Q: What does PET-OMAD-S+D3(BJ) (machine-learned potential) give for BaSr2CaSe4 (space group P2/m) (-1% uniaxial strain along [100])?
A: The average volume per atom is 28.8 Å3/atom.

Task: estimate the PBEsol result for rhombohedral CsNaS (space group #166).
Answer: average volume per atom 33.2 Å3/atom
In the lab, CsNaS (P4/nmm) shows a volume of 30.43 Å³/atom (diffraction).

Task: estimate the DD-r2SCANH result for cubic KRhO₂ (space group #227).
Answer: calculated band gap 3.05 eV

Q: What does r2SCAN give for hexagonal NbMoSi (space group #189)?
A: The average volume per atom is 15.4 Å3/atom.

Q: What does MACE-MPA-0 (machine-learned potential) give for Ag3SbO4 (space group R3c) (remark: doubtful)?
A: The average volume per atom is 16.0 Å3/atom.

Task: estimate the TM result for B2 RhGa (space group #221).
Answer: density of states N(E) averaged over approximately EF ± 0.2 eV 0.395 states/eV per atom and avg. Fermi velocity vF 4.608 10⁵ m/s

Q: What does LDA give for cubic PdAlSn (space group #216) (remark: doubtful: it includes the strain energy of another functional's geometry)?
A: The energy of mixing ΔE_mix (reference states: PdAl₂ and PdSn₂, both in space group Fm3̄m) is 0.575 meV/atom.

Q: What does DD-r2SCANH give for tetragonal RbKMgCl₄ (space group #107)?
A: The calculated direct band gap is 8.757 eV.